Calculated properties

We ran DFT-r2SCAN on the (110) RuRh2CoAl4 surface (space group P4mm, No. 99) (6.2 Å thick film) (remark: doubtful: it includes the strain energy of another functional's geometry) and found that its surface energy σ is 2.3 J/m2.

We ran optB88-vdW on Al2AsP (space group Pmc21) (remark: doubtful: it includes the strain energy of another functional's geometry) and found that its mixing enthalpy with respect to P63mc AlAs and P63mc AlP is 6.127 meV per atom.

When the (110) Heusler LuCu2In surface (6.8 Å thick film) is calculated with DFT-PBEsol, the average nearest-neighbor distance is 2.741 Å, the vertical distance between the film's topmost and bottommost nuclei is 4.725 Å and the shortest interatomic distance is 2.719 Å.

We ran revPBE on a sheet of BiScSTe2 (space group R3m, No. 160) (thickness 1 layer) and found that its CBM effective mass is 0.15 m₀.

We ran DFT-r2SCAN on Bi substituting for V in HfVO4 (space group Pmn21) (1 in 4) and found that its unit-cell edge length a is 3.192 Å, its b-axis length is 9.551 Å, its cell parameter along the c axis is 4.717 Å, its mean dopant–neighbour distance over the 6 closest atoms is 2.292 Å and its change in average atomic volume is 7.416 %.

When Hf-site Nb (next to 2 S, 2 Se and 2 Te) in a sheet of Hf2SSe2Te (12.5% Nb doping) is calculated with DFT-PBEsol (remark: doubtful), the WF is 4.9 eV.

When vacancy-ordered double perovskite Cs2PtBr6 is calculated with DFT-r2SCAN, the calculated width of the largest electronic gap close to E_F is 1.583 eV and the calculated HOMO-LUMO gap is 1.583 eV. When Cs2PtBr6 (Fm-3m) is measured, the optical gap is 1.88 eV (powder).

When InGa5P6 (space group Cm) is calculated with DFT-r2SCAN, the directional harmonic mean hole mass ⟨1/m_h*⟩⁻¹ is 0.225 m₀.

When Hf-site Mo in HfTa2C3 (space group I4/mmm, No. 139) (sublattice concentration 1/5) is calculated with DFT (LDA), the density of states N(E) averaged over approximately E_F ± 0.4 eV is 0.311 states/eV per atom.

We ran DFT-PBEsol on the (010) FeNiB2 surface (space group P21/m, No. 11) (9.0 Å thick film) (remark: doubtful) and found that its average nearest-neighbor distance is 1.920 Å, its vertical distance between the film's topmost and bottommost nuclei is 7.450 Å and its shortest interatomic distance is 1.757 Å.

When Na2In3SnPb2 (space group Pmmm, No. 47) is calculated with DFT-PBE, the density ρ is 6.889 g/cm^3, the average nearest-neighbor distance is 3.350 Å, the unit-cell edge length a is 4.829 Å, the b-axis length is 4.890 Å, the cell parameter along the c axis is 9.428 Å and the mean nearest-neighbour (NN) distance of lead for a coordination number of 12 is 3.435 Å.

We ran DFT-PBEsol on LaFe2AsN (space group Cmcm, No. 63) and found that its enthalpy of formation is -0.8 eV per atom.